DFT results

Ag2InGaTeSe3 [P1, triclinic] by HISS → theoretical bandgap energy 1.6 eV
Sr2NiZnN [P4/mmm, tetragonal] by MS-B86bl → theoretical bandgap energy 0.0 eV
LuIn6GaN8 [P3m1, trigonal] by HISS → theoretical bandgap energy 1.8 eV
NiCuAg3 [Cm, monoclinic] by HSE06 → theoretical bandgap energy 0.0 eV
Mg2ZnO3 [I4/mmm, tetragonal], P = 4 GPa by PBEsol → theoretical bandgap energy 2.4 eV
Ta2ZrTiN4 [P3m1, trigonal] by HSE06 → theoretical bandgap energy 0.0 eV
TaSi [P2_13, cubic] by HSE06 → theoretical bandgap energy 0.0 eV
TaWNb2C4 [P3m1, trigonal] by HSE06 → theoretical bandgap energy 0.0 eV
BaMg3La2 [P4/mmm, tetragonal] by LDA → theoretical bandgap energy 0.0 eV
NbVIr2O8 [Immm] by HSE06 → theoretical bandgap energy 0.0 eV
Al3N2P [P3m1, trigonal] by HSE06 → theoretical bandgap energy 0.0 eV
RhCu2Al2 [Cm, monoclinic], constrained to the AgCu2Al2 lattice by LDA → theoretical bandgap energy 0.0 eV
Al2NP [R3m], -4.5% biaxial strain in the (0001) plane by PBEsol → theoretical bandgap energy 0.0 eV
LaSnN [P4/nmm, tetragonal] by LDA → theoretical bandgap energy 0.0 eV
rutile GeO2 [P4_2/mnm, tetragonal], under uniaxial strain of -0.8% in the [001] direction by HSE06 → theoretical bandgap energy 3.8 eV [measured: unstrained GeO2 (rutile, P42/mnm): optical gap = 5.35 eV (direct-allowed transition)]
Zr3Nb5Pd2 [Amm2, orthorhombic] by WC → theoretical bandgap energy 0.0 eV
Y2S3 [C2/c, monoclinic], constrained to the Sc2S3 lattice by r2SCAN+D3(BJ) → theoretical bandgap energy 1.2 eV [measured: unstrained Y2S3 (monoclinic, P21/m): band gap = 2.58 eV]
Cu2GeSe3 [Cc, monoclinic] by HISS → theoretical bandgap energy 1.1 eV [measured: band gap = 0.81 eV (300 K, optical absorption edge)]
Sc2HfInC [P4/mmm, tetragonal], +1.5% strain along the [110] axis, no transverse cell relaxation by vdW-DF-cx → theoretical bandgap energy 0.0 eV
RbYSe2 [R3m, rhombohedral], constrained to the KYSe2 lattice by SCAN0 → theoretical bandgap energy 3.9 eV
Sr5Al [R32, rhombohedral], constrained to the Sr5Mg lattice by HSE12 → theoretical bandgap energy 0.0 eV
MgScAlO4 [Imma, orthorhombic] by HSE06 → theoretical bandgap energy 6.0 eV
Rb2SiF2Cl4 [C2/m, monoclinic] by r2SCAN → theoretical bandgap energy 5.1 eV
Ru3Zn [Pmmm, orthorhombic] by HSE06 → theoretical bandgap energy 0.0 eV
Li2TeI6 [P-31m, trigonal] by LDA (VWN) → theoretical bandgap energy 1.9 eV
HgWN2 [P6_3/mmc, hexagonal] by HSE06 → theoretical bandgap energy 0.0 eV
RhGeO4 [Cmmm, orthorhombic], under uniaxial strain of -1% in the [010] direction by PBEsol+DMFT → theoretical bandgap energy 0.0 eV
CsRb4Cl5 [Immm, orthorhombic] by HSE06 → theoretical bandgap energy 6.2 eV
YP5 [P2_1/m, monoclinic] by HSE06 → theoretical bandgap energy 0.7 eV
TiSiO4 [Cmmm] by revPBE0 → theoretical bandgap energy 3.4 eV
ZrNb2ReS8 [P3m1, trigonal], -0.8% isotropic strain within the (0001) plane by vdW-DF → theoretical bandgap energy 0.0 eV
ZnCdHg2Te4 [P-42m, tetragonal] by HISS → theoretical bandgap energy 1.1 eV